Simulation summary

* trigonal TiSi2O6 [P-31m, #162]: MACE-MPA-0 (machine-learned potential) volume 8.8 A^3/atom
* monoclinic AgAl2O3Br [Cm, #8]: hybrid DFT (HSE06) lowest zone-center optical phonon frequency (negative if imaginary) 36.95 cm-1
* rhombohedral CdCN2 [R-3m, #166], uniaxially strained by +0.75% along [11-20]: hybrid DFT (HSE06) computed minimum direct band gap 3.674 eV
* LiNbO3-type MgSnO3: rigid-ion Morse (force field) volume 11.2 A^3/atom
* hexagonal TiNbAlC [P-6m2, #187]: DFT-PBEsol room-temperature resistivity 22.4 uOhm cm [experimental value: TiNbAlC (P63/mmc): resistivity = 78 μΩ cm (300 K)]
* hexagonal SrPt3Ag2 [P6/mmm, #191]: SevenNet-0 (machine-learned potential) lowest zone-center optical phonon frequency (negative if imaginary) 13.87 cm-1
* tetragonal AgCd2InSe4 [I-42m, #121]: DFT (r2SCAN) formation energy -0.65 eV atom⁻¹
* P [R-3m], at 4 GPa: HSE06+D3 computed minimum direct band gap 2.393 eV [experimental value: P (orthorhombic layered black phosphorus, Cmce) at ambient pressure: band gap = 0.3 eV (electrical measurements)]
* tetragonal Cs2ZnCl2Br2 [I4/mmm, #139]: hybrid DFT (HSE06) elastic stiffness coefficient c33 25.67 GPa, elastic stiffness coefficient c44 3.12 GPa, Poisson's ratio (Voigt–Reuss–Hill average) 0.308, polycrystalline longitudinal sound velocity 2.413 km s⁻¹, speed of sound (shear waves, polycrystal) 1.270 km s⁻¹, Debye temperature Θ_D from the average sound velocity 130.5 K
* PbTi2O5 [C2]: MACE-MPA-0 (machine-learned potential) (remark: without LO-TO splitting) top zone-centre optical mode 791 cm-1
* tetragonal MoVSi [P4/nmm, #129]: hybrid DFT (HSE06) mean density of states in a window of roughly ±0.2 eV centred on E_F 0.441 states/eV per atom
* In3GaS4Te2 [P1]: DFT-PBEsol formation energy -0.45 eV atom⁻¹